Computed values

Formula; Symmetry; System; Functional; Remark; Result; measured
Ti2CuH2; No. 139; Ni_Cu, 1 of 5 replaced; optPBE-vdW; doubtful: it relaxed to a cell whose proportions differ from the given one's by over 8%; electronic density of states near the Fermi level (within about 0.4 eV) 0.810 states/eV per atom; -
Nb3Mo3SnGe; No. 146; neutral N_i, supercell size: 32 atoms; PBEsol; -; electronic density of states near the Fermi level (within about 0.4 eV) 0.464 states/eV per atom; -
K2TeBr6; No. 14; S_Br (site 2 of 3), 1 of 24 replaced; r²SCAN+D4; -; "calculated largest gap near EF 2.195 eV; calculated energy gap between occupied and unoccupied states 0.355 eV"; undoped K2TeBr6 (P21/c): optical gap 2.17 eV (optical)
Nb5Co4Ru2Pt; Imm2; -; r2SCAN; doubtful: the cell and its end members may not have kept one structure; excess enthalpy over a mechanical mixture of Immm Nb5Ru6Pt and Immm Nb5Co6Pt -8.573 meV atom⁻¹; -
CdSiAs2; P-4m2; B substituting for Si, 1 in 8; HSE06; -; substitutional energy 1.47 eV; -
Ti3C2O; C2/m; neutral Ti vacancy (site 2 of 2), 36-atom cell; BEEF-vdW; -; electronic density of states near the Fermi level (within about 0.4 eV) 0.309 states/eV per atom; -
Mg2Nb2O7; C2/m; -; HSE06; -; calculated Eg 5.13 eV; -
Fe3Pt2Ni; No. 12; -; r²SCAN+rVV10; doubtful: it includes the strain energy of another functional's geometry; enthalpy of formation -0.19 eV atom⁻¹; -
Sc3MnAl3Si2; No. 189; (10-10) surface, slab thickness = 22.8 Å; PBEsol; not the ground state; γ_surf 1.71 J/m2; -
tetragonal AgInS2; -; Ge_In, 1 of 8 replaced; TM; -; substitutional energy 1.44 eV; -
Sr3InO; P63/mmc; (11-20) surface, 10.9 Å film; PBEsol; -; electronic density of states near the Fermi level (within about 0.2 eV) 0.819 states/eV per atom; -
In2GaN3; No. 157; neutral V_In (site 2 of 2), 36-atom supercell, referenced to the pure elements; HSE06; doubtful: it includes the strain energy of another functional's geometry; E_f 6.09 eV; -
LaCN2F; No. 63; Lu_La, 1 of 6 replaced; HSE06; -; substitutional energy 0.76 eV; -
ScIn2N3; No. 9; Pb_In (site 2 of 2), 1 of 12 replaced; LDA; doubtful: it includes the strain energy of another functional's geometry; substitutional energy 2.00 eV; -
SnSi2Ge3; No. 4; Nb_Sn, 1 of 4 replaced; HSE06; -; "calculated largest gap near EF 0.627 eV; calculated energy gap between occupied and unoccupied states 0.627 eV; total spin moment ms of the cell 1 μB; largest single-site spin moment (m_max) 0.757 μB"; -
ZrS2; No. 166; two-dimensional crystal, 4-layer slab; LDA; -; conduction band minimum below the vacuum level 5.80 eV; -
BaTiO3; No. 12; -; r2SCAN; -; cell volume per atom 16.4 Å^3/atom; BaTiO3 (R3m): volume 12.84 Å³/atom (diffraction)
Co4PdNi; No. 187; -; PBEsol; -; "a-axis length 2.534 Å; lattice constant c 12.14 Å; density 9.861 g/cm3; mean distance to the closest neighbouring atom 2.431 Å; shortest interatomic distance 2.397 Å"; -
IrNi3; No. 123; (110) surface, slab thickness = 11.0 Å; r2SCAN; -; magnetization M 0.78 μB/atom; -
CoAu8; No. 139; (100) surface, slab thickness = 17.4 Å; PET-OMat-S (machine-learned potential); not the ground state; γ_surf 0.92 J/m2; -
In3Te; No. 123; -; WC; doubtful; electronic density of states near the Fermi level (within about 0.2 eV) 0.279 states/eV per atom; -
AgTaN2; No. 122; -; PBEsol; -; "elastic stiffness constant C33 185.3 GPa; elastic stiffness constant C44 10.01 GPa; largest normal-mode wavenumber at the simulation cell's Brillouin-zone center 922.2 cm⁻¹; VRH Poisson's ratio 0.434; polycrystalline P-wave velocity 4.140 km s⁻¹"; -
CuHfP2; P4/nmm; -; PBEsol; -; enthalpy of formation -0.79 eV atom⁻¹; -
Sr3Si5; No. 157; Sn_Si (8-fold site), 1 of 15 replaced; r2SCAN; -; electronic density of states near the Fermi level (within about 0.4 eV) 0.291 states/eV per atom; -